Simulation summary

[r2SCAN+D3(BJ)] BaSrZnB2O6 (space group Cm, #8): computed minimum direct band gap = 4.537 eV
[WC] ZrNbSi2As2 (space group P4mm, #99): density of states within about 0.2 eV of the Fermi energy = 0.272 states/eV per atom
[PBEsol] Ca2SnTe3 (space group Immm, #71), under uniaxial strain of +2% in the [010] direction, other dimensions fixed: lowest optical phonon frequency at Γ (imaginary shown as negative) = 30.01 cm^-1
[HSE06] Rb2BaSn2Te4 (space group C2/m, #12): computed E_g = 1.06 eV
[PBEsol] NaGaGeBrCl5 (space group P1, #1): total (electronic + ionic) dielectric constant = 14.6
[HSE06] Li3UO4 (space group I4/mmm, #139), uniaxially strained by +2% along [100]: computed E_g = 3.45 eV
[HSE06] BaSr2NiO4 (space group C2/c, #15), 2.5 GPa: lowest optical phonon frequency at Γ (imaginary shown as negative) = -526.9 cm^-1
[PBEsol] Li2RbPS4 (space group I-42m, #121) (remark: without LO-TO splitting): highest-frequency Γ mode without LO–TO splitting = 532 cm^-1
[r2SCAN] LaIn2BiS4 (space group P2/m, #10): average distance d_avg from S to the 6 nearest atoms = 3.042 Å
[r2SCAN+D3(BJ)] ordered In0.5Al0.5Cl3 (space group C2, #5), under biaxial strain of +0.5% in the (001) plane: computed E_g = 4.35 eV
[HSE06] CrAu4 (space group C2/m, #12): atomic volume = 17.3 Å3/atom
[r2SCAN-L] half-Heusler magnesium silver antimonide: atomic volume = 23.2 Å3/atom [experimental value: MgAgSb (I-4c2): volume = 22.27 Å³/atom (diffraction)]
[AM05] LaCuSnS3 (space group P2_1/m, #11): computed minimum direct band gap = 1.552 eV
[HSE06] AgCaAsO4 (space group I-4): computed minimum direct band gap = 3.919 eV
[optPBE-vdW] TiNbB4 (space group Pmmm), 1 + 1 superlattice: computed E_g = 0.00 eV
[r2SCAN+SOC] Ti3MoSi2 (space group Fmm2, #42), uniaxially strained by -1% along [010]: density of states within about 0.2 eV of the Fermi energy = 0.719 states/eV per atom, energy difference ΔE with respect to the unstrained lattice = 1.408 meV atom⁻¹, uniaxial tensile stress (negative in compression) = -3.033 GPa
[sX-LDA] NiAs-type barium oxide: computed E_g = 3.55 eV [experimental value: BaO (NaCl structure, Fm-3m): band gap = 3.98 eV (2 K, direct, at X)]
[r2SCAN] Ta4Nb3 (space group P6/mmm, #191), under biaxial strain of -2.4% in the (0001) plane (remark: without LO-TO splitting): highest-frequency Γ mode without LO–TO splitting = 350 cm^-1
[rVV10] ScSeCl (space group Pmmn, #59) (remark: doubtful): electron effective mass m* = 1.86 m_e
[PET-OMat-S (machine-learned potential)] Ta2ZrN3 (space group P-62c, #190): lowest optical phonon frequency at Γ (imaginary shown as negative) = 148.9 cm^-1
[r2SCAN] TiTaAlC (space group P6_3mc, #186): resistivity ρ at 300 K = 15.6 uOhm cm
[HSE06] MgGa2SnN4 (space group I-42m, #121): computed E_g = 2.44 eV
[HSE06] Ga3PAs2 (space group P3m1, #156) (remark: doubtful: it includes the strain energy of another functional's geometry): formation enthalpy = -0.47 eV/atom
[PBEsol] Pt6Cd3Ag (space group Pm, #6): atomic volume = 16.0 Å3/atom
[PBEsol] AgAu2TeSe3I (space group Cm), +3% uniaxial strain along [001], other dimensions held (remark: without LO-TO splitting): highest-frequency Γ mode without LO–TO splitting = 208 cm^-1
[LDA] Ta2NbCN2 (space group Imm2, #44): density of states within about 0.4 eV of the Fermi energy = 0.253 states/eV per atom
[rev-vdW-DF2] HfTi3Mo2Pt2 (space group I4mm): density of states within about 0.2 eV of the Fermi energy = 0.661 states/eV per atom
[TASK] NaBiHf2O6 (space group R3, #146): electron effective mass m* = 0.61 m_e
[SevenNet-l3i5 (machine-learned potential)] PtNi (space group R-3m), -0.5% biaxial strain in the (11-20) plane: lowest optical phonon frequency at Γ (imaginary shown as negative) = 138.2 cm^-1
[PBEsol] MgZnSi2P4 (space group I-4, #82): atomic volume = 19.7 Å3/atom
[HSE06] Ta2WVC4 (space group Pmm2, #25) (remark: doubtful: it includes the strain energy of another functional's geometry): formation enthalpy = -0.17 eV/atom
[r2SCAN+SOC] ZrNbRu2 (space group P4/mmm, #123): formation enthalpy = -0.46 eV/atom